NaInO2 (sodium indate) in R-3m, no. 166, at the r²SCAN equilibrium geometry
functional: G0W0 from HSE06
theoretical electronic band gap: 4.68 eV
measured: band gap = 3.9 eV (powder)

CrB (chromium monoboride) in Cmcm, no. 63
functional: AM05
cell volume per atom: 8.1 Å^3/atom
measured: volume = 8.50 Å³/atom (diffraction)

calcite (calcium carbonate)
functional: B3LYP
unit-cell parameter a: 5.033 angstrom
unit-cell edge length c: 17.256 angstrom
measured: a = 4.99, c = 17.04 Å (calcite)

cubic titanium carbide
functional: r2SCAN meta-GGA
bulk modulus B: 264 GPa
measured: bulk modulus = 240 GPa